Simulation summary

olivine-type lithium magnesium phosphate | r2SCAN+rVV10 | shear modulus G: 68 GPa | Young modulus: 166 GPa
orthorhombic CePt2Au3 (Imm2) | r²SCAN | ρ_calc: 16.20 g/cm³ | energy above the convex hull of competing phases: -9 meV per atom | atomisation energy per atom: 4.94 eV per atom | electronic density of states at the Fermi level N(EF): 0.38 per eV per atom
(110)-oriented tetragonal Mg2Ag surface (I4/mmm) | r²SCAN | surface formation energy: 0.9 J m-2
hexagonal pentacopper silicide (P-62m) | r²SCAN | E_form: -0.1 eV per atom
trigonal Ti6O (P-31m) | r²SCAN | E_form: -0.9 eV per atom
SrPd2Sn4 (Cmcm) | Meep, on r2SCAN+rVV10 | 365 nm extinction ratio as a wire-grid polarizer: 26.4 dB | wire-grid polarizer transmittance at 365 nm: 67 %
(001)-oriented monoclinic Sr2La2Cr3SbO12 surface (C2/m) | r²SCAN | valence band maximum below the vacuum level: 3.5 eV
Ge2SeS (P21/m) | HSE06 | theoretical Eg^dir: 1.55 eV [experimental value: Ge2SeS (alloy, Pnma): smallest direct gap 1.38 eV (polarised absorption and photoreflectance)]
monoclinic CsGaS3 (P21/c) | HSE06 | theoretical Eg^dir: 3.67 eV | theoretical Eg^SOC: 3.64 eV [experimental value: optical gap 2.78 eV (at an unstated temperature, by diffuse reflectance spectroscopy, on a powder), band gap 2.78 eV (powder, optical absorption edge)]
orthorhombic Ti4NiC2 (Cmcm) | r²SCAN | theoretical energy band gap: 0.0 eV
CsLiZnO2 (I-4m2) | r2SCAN+rVV10 | theoretical energy band gap: 3.1 eV
InSn2Te3 (P-3m1) | r2SCAN+rVV10 | shear modulus G: 21 GPa | Young modulus: 55 GPa
trigonal Mg2ZnO3 (P-3m1), temperature: 300, bands: hse06, carriers: electrons, doping: 19 | strained cells' stresses (r2SCAN) | P-wave modulus M as provided to AMSET: 319 GPa
orthorhombic bismuth oxysulfide (Pnnm) | r²SCAN | shear modulus G: 30 GPa | Young modulus: 77 GPa
ilmenite sodium antimonate (R-3), temperature: 300 | HSE06 | lattice thermal conductivity along the most conductive direction at 300 K from the Boltzmann transport equation with HSE06: 12.25 W/(m K) | average lattice thermal conductivity without isotope scattering at 300 K from the Boltzmann transport equation using HSE06: 9.24 W/(m K) | τ_4ph⁻¹/τ_tot⁻¹ for heat-carrying phonons at T = 300 K (HSE06, Boltzmann equation): 8.6 % | κ-weighted median phonon MFP (HSE06, BTE, 300 K): 42.2 nm | BTE-calculated a-axis lattice thermal conductivity κL at T = 300 K at the HSE06 level: 12.25 W/(m K) | κph,b (300 K, HSE06 BTE): 12.25 W/(m K)
monoclinic Ba3Si2As4 (C2/c) | r2SCAN+rVV10 | shear modulus G: 26 GPa | Young modulus: 64 GPa